{"formula": "orthorhombic Ba2 Cl1 Ge2 K1", "sg": "Cmmm, No. 65", "xc": "DFT (PBEsol)", "volumetric mass density [g cm⁻³]": 4.12, "N(EF) [per eV per atom]": 0.22}
{"formula": "rhombohedral Cs1 O8 P2 Ta1", "sg": "R-3, No. 148", "xc": "G0W0@r2SCAN", "smallest vertical quasi-particle gap at the G₀W₀ level with an r²SCAN reference [eV]": 6.89, "offset of the smallest direct gap above the band gap in G0W0 starting from r2SCAN [eV]": 0.08}
{"formula": "Ti3IrC2", "sg": "P63/mmc", "xc": "r2SCAN meta-GGA", "E_f [eV atom⁻¹]": -0.90}
{"formula": "tetragonal Ir1 Rh2 Ta1", "sg": "P4/mmm, No. 123", "xc": "DFT (PBEsol)", "electron-phonon resistivity at 300 K [μΩ·cm]": 8.1}
{"formula": "WAl3", "sg": "C2/m", "xc": "r2SCAN meta-GGA", "mean atomic volume [Å3/atom]": 15.0}
{"formula": "δ′-NbN", "xc": "r2SCAN meta-GGA", "volumetric mass density [g cm⁻³]": 8.34, "E_compound − E_competing phases [meV per atom]": 24, "N(EF) [per eV per atom]": 0.17, "measured": "NbN (fcc, Fm-3m): density = 8.4 g/cm³ (298 K)"}
{"formula": "CaY2Te2Se", "sg": "Immm", "xc": "r2SCAN+rVV10", "volumetric mass density [g cm⁻³]": 5.49, "E_compound − E_competing phases [meV per atom]": 77, "cohesion energy [eV atom⁻¹]": 4.90, "N(EF) [per eV per atom]": 0.40}
{"formula": "orthorhombic Na1 O3 Sb1", "sg": "Cmcm, No. 63", "xc": "r2SCAN meta-GGA", "mean atomic volume [Å3/atom]": 11.8, "measured": "Na1 O3 Sb1 (R-3): volume = 12.92 Å³/atom (diffraction)"}
{"formula": "Ba2ZnS3", "sg": "Pnma", "xc": "r2SCAN meta-GGA", "volumetric mass density [g cm⁻³]": 4.49, "E_compound − E_competing phases [meV per atom]": -15, "cohesion energy [eV atom⁻¹]": 4.35, "measured": "density = 4.52 g/cm³ (orthorhombic, calculated from lattice parameters)"}
{"formula": "rhombohedral Na1 Pb1", "sg": "R-3m, No. 166", "xc": "r2SCAN+rVV10", "E_f [eV atom⁻¹]": -0.21, "measured": "Na1 Pb1 (I41/acd): formation enthalpy = -45.9 kJ/mol (298 K)"}
{"formula": "orthorhombic ordered Ta0.5Nb0.5B2", "sg": "Immm, No. 71", "xc": "r2SCAN meta-GGA", "net magnetization [Bohr magnetons per atom]": 0.00}
{"formula": "rhombohedral F6 Pb1 Ti1", "sg": "R-3m, No. 166", "xc": "r2SCAN meta-GGA", "net magnetization [Bohr magnetons per atom]": 0.00}